Calculated properties

- A15 Ta3Au (Pm-3n, No. 223), uniaxial strain ∥ [001]: +0.5%: SCAN+rVV10 cell volume per atom 17.2 Å3/atom; vs measured: unstrained Ta3Au (Pm-3n): volume 17.78 Å³/atom (diffraction)
- L10 AuCu (P4/mmm, No. 123), uniaxial strain ∥ [100]: -1%: r2SCAN meta-GGA cell volume per atom 14.5 Å3/atom; vs measured: unstrained AuCu (P4/mmm): volume 14.39 Å³/atom (diffraction)
- Ba2Au2CoO2Se2 (I4/mmm, No. 139): HSE06 hybrid DFT (remark: doubtful: it relaxed to a cell whose proportions differ from the given one's by over 8%) cell volume per atom 19.7 Å3/atom
- Ba2AlTaO6 (barium aluminum tantalate) (Fm-3m, No. 225): DFT (PBEsol) cell volume per atom 12.5 Å3/atom
- 3R-niobium diselenide, biaxial ε∥ = -0.5%, (0001) plane: r²SCAN+D3(BJ) cell volume per atom 21.9 Å3/atom; vs measured: unstrained NbSe2 (R3m): volume 21.62 Å³/atom (diffraction)
- In2Se (indium(I) selenide) (P-3m1, No. 164): optB86b-vdW cell volume per atom 27.7 Å3/atom
- Ca4N2HCl (R-3m, No. 166): optB88-vdW cell volume per atom 17.2 Å3/atom
- Au2GeSTe2 (P3m1, No. 156): HSE06 hybrid DFT cell volume per atom 22.2 Å3/atom
- V2Ni (Fmmm), +1% biaxial strain in the (010) plane: MEAM (force field) (remark: doubtful: it relaxed to a cell whose proportions differ from the given one's by over 8%) cell volume per atom 12.9 Å3/atom
- tetragonal germanium phosphide (I4mm, No. 107): r2SCAN meta-GGA cell volume per atom 17.8 Å3/atom; vs measured: GeP (C2/m): volume 20.75 Å³/atom (90 K, diffraction)
- intermetallic PdNi2Ga (P4/mmm, No. 123), biaxial ε∥ = +0.8%, (110) plane: PET-OMat-S (machine-learned potential) cell volume per atom 12.8 Å3/atom
- cobalt bismuth sulfide (CoBiS) (Pmn21, No. 31): r2SCAN meta-GGA cell volume per atom 18.2 Å3/atom
- intermetallic LaAuAl5 (P4/mmm, No. 123): r²SCAN+SOC cell volume per atom 20.0 Å3/atom
- magnesium vanadium germanide (MgVGe) (P4/nmm, No. 129), at 6 gigapascals: r2SCAN meta-GGA cell volume per atom 15.7 Å3/atom
- wurtzite boron arsenide, at 16 gigapascals: r2SCAN meta-GGA cell volume per atom 12.5 Å3/atom; vs measured: BAs (F-43m) at ambient pressure: volume 13.63 Å³/atom (diffraction)
- Sc3Ga (Pm-3m): HSE06 hybrid DFT cell volume per atom 21.4 Å3/atom
- intermetallic Mg2Pd3Zn (P4/mmm, No. 123): HSE06 hybrid DFT cell volume per atom 15.2 Å3/atom
- cesium sodium molybdenum chloride (CsNaMoCl6) (P312, No. 149): MACE-MPA-0 (machine-learned potential) cell volume per atom 35.6 Å3/atom
- intermetallic TaPtAl2 (Cmmm, No. 65): PET-OMat-S (machine-learned potential) cell volume per atom 15.7 Å3/atom
- rhodium zinc silicide (Rh2ZnSi2) (P4/mbm, No. 127): SevenNet-0 (machine-learned potential) cell volume per atom 14.1 Å3/atom
- yttrium gallium oxide (Y3GaO6) (Cmc21, No. 36): r²SCAN+D3(BJ)+SOC cell volume per atom 13.1 Å3/atom
- Zr3S5Se (Cm): r²SCAN+D3(BJ) cell volume per atom 23.2 Å3/atom
- Mo6GeSi (Pm-3): TPSS cell volume per atom 14.8 Å3/atom
- Ag2ZnPbS4 (I-4): DFT (PBEsol) cell volume per atom 23.0 Å3/atom